First-principles data

According to r2SCAN, the (11-20) In2TeSe surface (R3m, No. 160) has a specific surface energy of 0.51 J/m^2.
At the HSE06 level, Rb3W2O8 (C2/m) shows a theoretical band gap of 2.80 eV.
At the r²SCAN+U level, pyroxmangite (MnSiO3) shows a cell volume per atom of 11.6 Å³ per atom. Measurements on it find a volume of 11.60 Å³/atom (diffraction).
At the HSE06 level, PbMo6O12 (I4/m, No. 87) shows a theoretical band gap of 1.49 eV.
At the vdW-DF-cx level, SrMgSi (P4/nmm, No. 129) shows a calculated density of 3.05 g/cm3, a signed distance to the hull of all other phases (positive above) of -56 meV atom⁻¹ and a total DOS at the Fermi energy of 0.06 per eV per atom.
At the r2SCAN level, C(i) in RuPt4 (R-3m, No. 166) shows a binding energy (BE) of one additional C atom of -0.36 eV, an effective volume of one added carbon atom of 6.8 Å^3 and a total magnetic moment of the cell with one extra C atom relative to the pristine cell of 0.00 Bohr magnetons.
According to r²SCAN+rVV10, Li3In3SiTe4Se4 (P-4, No. 81) has a cell volume per atom of 29.5 Å³ per atom.
At the r²SCAN+rVV10 level, NaTaW2N4 (P6_3/mmc, No. 194) shows an E_form of -0.90 eV per atom.
According to r2SCAN, Al24GeSi5O48 (P2/m, No. 10) has a cell volume per atom of 9.6 Å³ per atom.
At the r²SCAN+rVV10 level, VTeO4F (P2_1, No. 4) shows a cell volume per atom of 13.4 Å³ per atom.
At the the study of doping limits (r²SCAN+rVV10, against HSE06's band edges) level, Ru4PoTe7 (R3) shows a p-type dopability limit above the valence band edge of -0.20 eV and an E_C − E_F at the n-type doping limit of -1.45 eV.
At the PBEsol level, BaIrTe2 (P4/nmm, No. 129) shows a calculated density of 8.35 g/cm3, a signed distance to the hull of all other phases (positive above) of 191 meV atom⁻¹ and a total DOS at the Fermi energy of 0.43 per eV per atom.
At the r2SCAN level, the (21-30) Zr2Sn surface (P6_3/mmc, No. 194) shows a vacuum work function of 3.87 eV.
According to PBEsol, Ta3AuC2As (P2_1/m, No. 11) has a calculated density of 14.07 g/cm3, a signed distance to the hull of all other phases (positive above) of 66 meV atom⁻¹ and a total DOS at the Fermi energy of 0.41 per eV per atom.
According to r²SCAN+rVV10, the (001) CsSn2Br5 surface (I4/mcm, No. 140) has a specific surface energy of 0.28 J/m^2.
At the r²SCAN+rVV10 level, Hf3TiGe7TcF32 (Cm, No. 8) (remark: the magnetic order is undecided) shows a largest atomic magnetic moment of 3.56 Bohr magnetons.